crystal, space group, theory, computed bandgap [eV], measured
lithium aluminum fluoride Li3AlF6, Fm-3m, HSE06 hybrid DFT, 9.0, -
LiP, P3221, HSE06 hybrid DFT, 0.6, -
1T-SiTe2, -, HSE06 hybrid DFT, 0.0, -
lithium vanadium oxide LiVO3, R3c, HSE06 hybrid DFT, 3.8, "LiVO3 (C2/c): band gap = 3.1 eV (powder, 295 K, diffuse reflectance)"